Simulation summary

Task: estimate the DFT (PBEsol) result for Ta3Al5 (Pmmm).
Answer: density of states within about 0.2 eV of the Fermi level 0.500 states/eV per atom, shear modulus (Hill average) 77.50 GPa, Young's modulus (Hill average) 198.4 GPa, Poisson's ratio (Hill average) 0.280, longitudinal speed of sound in a polycrystal 5.370 km/s and transverse speed of sound in a polycrystal 2.969 km/s

Task: estimate the revTPSS result for CeZr (R-3m, #166).
Answer: density of states within about 0.2 eV of the Fermi level 2.222 states/eV per atom and mean Fermi velocity 2.841 10⁵ m/s

Measurements on unstrained NiMnSb (F-43m) find an ordered moment of 3.85 μB (for Mn, XMCD sum rules).
Q: What does DFT (PBEsol) give for half-Heusler NiMnSb (+1.2% [001] uniaxial strain)?
A: The density of states within about 0.2 eV of the Fermi level is 0.246 states/eV per atom, the mean Fermi velocity is 8.012 10⁵ m/s, the spin polarisation near the Fermi level is 93.60 %, the largest spin moment on one atom is 3.526 μB, the energy relative to the unstrained cell is 0.874 meV/atom and the uniaxial stress, positive in tension is 1.481 GPa.

Task: estimate the DFT-LDA result for MoPBr (P-6m2, #187) (at 1.5 GPa).
Answer: density of states within about 0.2 eV of the Fermi level 0.809 states/eV per atom

Task: estimate the DFT (PBEsol) result for NiV2 (Fm-3m).
Answer: density of states within about 0.2 eV of the Fermi level 1.820 states/eV per atom, mean Fermi velocity 2.447 10⁵ m/s, elastic constant C11 201.4 GPa, elastic constant C12 159.1 GPa and elastic constant C44 -7.57 GPa

Task: estimate the LAK result for KCuCrN2 (P-4m2, #115) (remark: doubtful).
Answer: density of states within about 0.2 eV of the Fermi level 0.301 states/eV per atom and spin polarisation near the Fermi level 100 %

Q: What does DFT (PBE) give for Fe5Ni (Cmmm, #65) ([100], [010] shear strain component = +4.5%)?
A: The density of states within about 0.2 eV of the Fermi level is 0.962 states/eV per atom, the spin polarisation near the Fermi level is -43.09 %, the largest spin moment on one atom is 2.701 μB, the energy relative to the unstrained cell is 4.117 meV/atom and the shear stress is 2.422 GPa.

Q: What does r2SCAN+rVV10 give for Ru2Pt (R32)?
A: The density of states within about 0.2 eV of the Fermi level is 1.012 states/eV per atom.

Q: What does DFT (PBEsol) give for hexagonal close-packed Tl (under biaxial strain of -1% in the (0001) plane)?
A: The density of states within about 0.2 eV of the Fermi level is 0.410 states/eV per atom, the mean Fermi velocity is 11.73 10⁵ m/s and the mean in-plane stress, positive in tension is -0.646 GPa.

Task: estimate the DFT (PBEsol) result for RuWCN (Pmm2, #25) (fixed TaWCN cell).
Answer: density of states within about 0.2 eV of the Fermi level 0.837 states/eV per atom and mean Fermi velocity 2.908 10⁵ m/s

Task: estimate the DFT-LDA result for Co2Ni2SiGe3 (Pm) (-0.8% biaxial strain in the (001) plane).
Answer: density of states within about 0.2 eV of the Fermi level 0.363 states/eV per atom, energy relative to the unstrained cell 1.504 meV/atom and mean in-plane stress, positive in tension -2.468 GPa

Measurements on Fe (Im-3m) find an ordered moment of 2.22 μB (bcc, for Fe, polarised neutron diffraction).
Task: estimate the DFT (PBE) result for ferrite (Fe).
Answer: density of states within about 0.2 eV of the Fermi level 0.955 states/eV per atom, mean Fermi velocity 3.901 10⁵ m/s, spin polarisation near the Fermi level 41.09 % and largest spin moment on one atom 2.297 μB

Task: estimate the MS2 result for RuCoPtNi (Pmmm).
Answer: density of states within about 0.2 eV of the Fermi level 1.016 states/eV per atom, mean Fermi velocity 3.233 10⁵ m/s, spin polarisation near the Fermi level -0.31 % and largest spin moment on one atom 2.075 μB

Q: What does rVV10 give for PbCdTe2 (P4/mmm) (remark: doubtful)?
A: The density of states within about 0.2 eV of the Fermi level is 0.268 states/eV per atom.

Q: What does DFT (PBE) give for Au3Cu2Ag3 (P-4m2) (+3% biaxial strain in the (001) plane, other dimensions held) (remark: doubtful: the k-mesh, or the interpolation on it, may be too coarse)?
A: The density of states within about 0.2 eV of the Fermi level is 0.319 states/eV per atom.

Task: estimate the DFT (PBE) result for W3Mo (P2/m, #10).
Answer: density of states within about 0.2 eV of the Fermi level 0.475 states/eV per atom and mean Fermi velocity 7.343 10⁵ m/s

Task: estimate the DFT (PBE) result for PtCo2Al6 (Immm) (on the lattice of PtCo2Si6).
Answer: density of states within about 0.2 eV of the Fermi level 0.536 states/eV per atom

Q: What does DFT (PBE) give for LiW2O6 (Fm-3m, #225)?
A: The density of states within about 0.2 eV of the Fermi level is 0.146 states/eV per atom.

Q: What does rSCAN give for Hf4CP3 (Pmmm, #47)?
A: The density of states within about 0.2 eV of the Fermi level is 0.357 states/eV per atom.

Q: What does DFT-LDA give for WMo2 (P-3m1, #164)?
A: The density of states within about 0.2 eV of the Fermi level is 0.563 states/eV per atom and the mean Fermi velocity is 7.606 10⁵ m/s.

Task: estimate the DFT (PBE) result for Si2CGe (R3m).
Answer: density of states within about 0.2 eV of the Fermi level 0.215 states/eV per atom and mean Fermi velocity 6.269 10⁵ m/s

Experimentally, unstrained Co0.5Pd0.5 (alloy, Fm-3m) has an ordered moment of 1.97 μB (for Co, magnetic diffuse neutron scattering).
Task: estimate the DFT (PBEsol) result for CoPd (P3m1, #156) (+1.5% uniaxial deformation along [1-100], cell otherwise fixed).
Answer: density of states within about 0.2 eV of the Fermi level 0.954 states/eV per atom, spin polarisation near the Fermi level -67.98 %, largest spin moment on one atom 1.951 μB, energy relative to the unstrained cell 2.905 meV/atom and uniaxial stress, positive in tension 4.814 GPa

Task: estimate the DFT (PBE) result for Ni4GeSi3 (R3, #146).
Answer: density of states within about 0.2 eV of the Fermi level 0.341 states/eV per atom

Q: What does DFT (PBEsol) give for KLaTiBiO6 (F-43m, #216)?
A: The density of states within about 0.2 eV of the Fermi level is 0.199 states/eV per atom.